C12: calculated and measured

### Bi2Te3 (R-3m)
| source | value | notes |
|---|---|---|
| DFT (LDA) | 22.3 GPa | calculated |
| PET-MAD-S 1.6+D3(BJ) (machine-learned potential) | 16.78 GPa | calculated |
| r2SCAN+D4 | 18.36 GPa | calculated |
| SevenNet-l3i5+D3(BJ) (machine-learned potential) | 22.36 GPa | calculated |
| MACE-MPA-0+D3(BJ) (machine-learned potential) | 23.73 GPa | calculated |
| experiment | 21.77 GPa | single crystal, 300 K |
| experiment | 21.8 GPa | 280 K, ultrasound |

### beta-AgI (P63mc)
| source | value | notes |
|---|---|---|
| DFT (LDA) | 37.1 GPa | calculated |
| DFT-r2SCAN | 26.1 GPa | calculated |
| DFT-PBE | 22.9 GPa | calculated |
| DFT-HSE06 | 22.6 GPa | calculated |
| DFT-PBEsol | 30.89 GPa | calculated |
| experiment | 21.3 GPa | wurtzite, 298 K |

### MgCu2 Laves phase
| source | value | notes |
|---|---|---|
| PET-OMAD-S (machine-learned potential) | 72.54 GPa | calculated |
| DFT-PBEsol | 80.64 GPa | calculated |
| DFT-r2SCAN | 91.3 GPa | calculated |
| experiment | 71.7 GPa | - |

### rock-salt EuTe
| source | value | notes |
|---|---|---|
| DFT-r2SCAN | 5.9 GPa | calculated |
| DFT-PBE | 5.31 GPa | calculated |
| r2SCAN+D4 | 5.4 GPa | calculated |
| DFT-PBEsol | 3.8 GPa | calculated |
| DFT-HSE06 | 9.2 GPa | calculated |
| experiment | 6.7 GPa | 77.6 K |

### tetragonal PbTiO3
| source | value | notes |
|---|---|---|
| DFT (LDA) | 114.8 GPa | calculated |
| rev-vdW-DF2 | 102 GPa | calculated |
| DFT-PBEsol | 104.2 GPa | calculated |
| DFT-PBE | 80.8 GPa | calculated |
| DFT-r2SCAN | 101 GPa | calculated |
| experiment | 101 GPa | single crystal, Brillouin scattering |
| experiment | 90 GPa | tetragonal |
| experiment | 97 GPa | perovskite, 300 K, Brillouin scattering |

### YbB6 (Pm-3m)
| source | value | notes |
|---|---|---|
| DFT-r2SCAN | 8.2 GPa | calculated |
| experiment | 81 GPa | single crystal, 200 K, ultrasonic |

### Ca3Ga3TaSi2O14 (P321)
| source | value | notes |
|---|---|---|
| DFT-HSE06 | 73.5 GPa | calculated |
| PBE0 | 74.1 GPa | calculated |
| DFT (LDA) | 86.2 GPa | calculated |
| DFT-PBEsol | 76.2 GPa | calculated |
| DFT-r2SCAN | 77.6 GPa | calculated |
| experiment | 75.2 GPa | impedance and pulse-echo |
| experiment | 83.15 GPa | 4.2 K, ultrasonic pulse-echo |
| experiment | 74.6 GPa | 296 K, at constant electric field |

### InSb-I
| source | value | notes |
|---|---|---|
| PBE0 | 34.2 GPa | calculated |
| DFT-PBE | 28.18 GPa | calculated |
| DFT-HSE06 | 33.1 GPa | calculated |
| DFT (LDA) | 36.55 GPa | calculated |
| BLYP | 21 GPa | calculated |
| experiment | 36.7 GPa | ZnS type, single crystal, adiabatic |

### rock-salt NaBr
| source | value | notes |
|---|---|---|
| DFT-r2SCAN | 9.67 GPa | calculated |
| DFT-HSE06 | 10.1 GPa | calculated |
| DFT (LDA) | 11.05 GPa | calculated |
| PBE0 | 10 GPa | calculated |
| DFT-PBE | 9.89 GPa | calculated |
| experiment | 10.01 GPa | cubic, single crystal, 300 K |
| experiment | 9.86 GPa | 4.2 K |

### B2 AuCd (Pm-3m)
| source | value | notes |
|---|---|---|
| DFT (LDA) | 134 GPa | calculated |
| DFT-PBEsol | 118.1 GPa | calculated |
| DFT-r2SCAN | 105 GPa | calculated |
| PET-OMat-S (machine-learned potential) | 86.44 GPa | calculated |
| DFT-PBE | 92.27 GPa | calculated |
| experiment | 82.9 GPa | bcc, ordered, single crystal |

### cubic perovskite KZnF3
| source | value | notes |
|---|---|---|
| DFT-r2SCAN | 54.7 GPa | calculated |
| DFT (LDA) | 61.5 GPa | calculated |
| DFT-PBEsol | 52 GPa | calculated |
| DFT-PBE | 47.2 GPa | calculated |
| PBE0 | 51.3 GPa | calculated |
| experiment | 52.7 GPa | - |

### YAG (Y3Al5O12) (Ia-3d)
| source | value | notes |
|---|---|---|
| DFT (LDA) | 120 GPa | calculated |
| DFT-HSE06 | 112 GPa | calculated |
| DFT-r2SCAN | 113 GPa | calculated |
| r2SCAN+rVV10 | 116 GPa | calculated |
| DFT-PBE | 102 GPa | calculated |
| experiment | 112 GPa | single crystal, 298 K |
| experiment | 113 GPa | cubic |
| experiment | 111 GPa | single crystal, 300 K |

### epsilon-FeSi (P213)
| source | value | notes |
|---|---|---|
| DFT-PBE | 137.3 GPa | calculated |
| DFT-r2SCAN | 114 GPa | calculated |
| DFT (LDA) | 158 GPa | calculated |
| DFT-HSE06 | 77.4 GPa | calculated |
| PBE0 | 81.1 GPa | calculated |
| experiment | 112.9 GPa | single crystal, 292.8 K, ultrasonic pulse-echo |
| experiment | 113 GPa | single crystal, 300 K |
| experiment | 105.8 GPa | single crystal, 6.5 K, ultrasonic pulse-echo |

### pyrargyrite (Ag3SbS3) (R3c)
| source | value | notes |
|---|---|---|
| DFT-r2SCAN | 26.3 GPa | calculated |
| experiment | 26.3 GPa | pyrargyrite, single crystal |

### pyrochlore Dy2Ti2O7
| source | value | notes |
|---|---|---|
| DFT-r2SCAN | 128 GPa | calculated |
| experiment | 122.1 GPa | single crystal, resonant ultrasound spectroscopy |

### CaF2 (Fm-3m)
| source | value | notes |
|---|---|---|
| PBE0 | 43.2 GPa | calculated |
| DFT (LDA) | 59.53 GPa | calculated |
| r2SCAN+D4 | 49.6 GPa | calculated |
| DFT-PBE | 39.77 GPa | calculated |
| DFT-r2SCAN | 48.6 GPa | calculated |
| experiment | 44.8 GPa | fluorite, single crystal, 298 K |
| experiment | 44.96 GPa | single crystal, 273.1 K |
| experiment | 43.98 GPa | single crystal, 298 K |